Computed values

MACE-MPA-0 (machine-learned potential) predicts that a (100)-oriented surface of rutile-type IrO2 (4.5 Å film) has an E_surf of 1.62 J/m².
GGA-PBEsol gives Cr (space group Im-3m) an average volume per atom of 11.2 A^3/atom. Experiment gives it a volume of 11.99 Å³/atom (diffraction).
GGA-PBE gives a (100)-oriented surface of ferroelectric orthorhombic ZrO2 (5.3 Å film) an E_surf of 1.00 J/m². Measurements on ZrO2 (monoclinic, P21/c) find a mean surface energy of 2.9 J/m² (surface enthalpy, hydrated surface, averaged over facets, calorimetry on nanoparticles).
r²SCAN predicts that a neutral Al vacancy in ThAl4C4 (space group I4/m) (27-atom cell, from the pure elements) has an E_f of 6.25 eV.
GGA-PBEsol gives a (100)-oriented surface of Fe3Ni2 (space group C2/m) (5.8 Å film) a DOS within ~0.2 eV of E_F of 1.117 states/eV per atom, a spin polarization near the Fermi level of -65.45 % and a largest atomic spin magnetic moment of 2.776 μ_B.
r²SCAN predicts that Ag substituting for Li in wurtzite LiBr (space group P63mc) (1 in 18) has a substitution energy E_sub of 2.70 eV.
rev-vdW-DF2 gives Al2CS (space group R-3m) a formation enthalpy of -0.50 eV atom⁻¹.
PET-OMAD-S (machine-learned potential) predicts that the (10-10) surface of TaMoN2 (space group P-3m1) (5.0 Å film) has an E_surf of 1.93 J/m².